Crystal  Space group  System  Method  Volume [Å³/atom]  expt.
Sb₄Se₃  Pnma  -  HSE06+D3(BJ)  29.0  -
ScGa₂AlN₄  Amm2  -0.75% uniaxial strain along [100]  MACE-MPA-0 (machine-learned potential)  12.1  -
Pb3Ge2Se2Te3  Imm2  -  r²SCAN+rVV10  29.7  -
RbNbO3  R3m  -  r²SCAN0  13.4  RbNbO3 (P-1): volume = 17.27 Å³/atom (diffraction)
Pd₂In₃  P-3m1  -0.8% biaxial strain in the (0001) plane  TM  19.5  -
Hg3SbS4  P-43m  -  DFT-HSE06  28.2  -
GaAl₂P₂Sb  I-4m2  -  rSCAN  23.1  -
CoSn2  I4/mcm  -  DFT-PBEsol  17.7  volume = 18.42 Å³/atom (diffraction)